[r2SCAN+D3(BJ)] hexagonal-diamond Ge [P63/mmc], started as lonsdaleite: volume per atom = 22.6 A^3/atom; vs measured: Ge (Fd-3m): volume 22.64 Å³/atom (298 K, diffraction)
[MACE-MPA-0 (machine-learned potential)] Cr₃FeW₂ [Amm2, no. 38]: minimum optical phonon frequency ω_min at the Γ point (imaginary modes negative) = 108.8 1/cm
[r²SCAN] Ga7N3SbAs3 [R3]: CBM effective mass = 0.06 m_0
[HSE] K2Li2SSe [P4mm]: computed direct gap Eg,dir = 3.965 eV
[MEAM (force field)] A15 PtTi₃, -1% isotropic strain within the (111) plane (remark: without LO-TO splitting): highest phonon wavenumber at q = 0 (without LO–TO splitting) = 375 1/cm
[LDA] Cr₂IrRu₅ [I4/mmm, no. 139] (remark: not the ground state; doubtful: it includes the strain energy of another functional's geometry): CrIr₃–CrRu₃ mixing energy (Pm-3m endmembers as reference) = -22.12 meV/atom
[LDA] calcium metasilicate (CaSiO₃) [Imma, no. 74]: volume per atom = 8.9 A^3/atom; vs measured: CaSiO3 (P-1): volume 13.26 Å³/atom (diffraction)
[mBEEF] HfIr₂Sc [Cmmm, no. 65]: volume per atom = 16.6 A^3/atom
[PET-OMAD-S (machine-learned potential)] Cu₇Ge [Fm-3m, no. 225]: bulk elastic modulus = 140 GPa
[GGA-PBEsol] Al₄W₃ [I4/mmm, no. 139]: c33 = 274.7 GPa, c44 = 137.7 GPa, isotropic Poisson ratio (VRH) = 0.300
[r²SCAN] Al₆As₄GaP₃ [R3m, no. 160]: ΔEf = -0.65 eV/atom
[GGA-PBEsol] GeLi₂N₂O₂Zr [Pmm2, no. 25]: volume per atom = 10.0 A^3/atom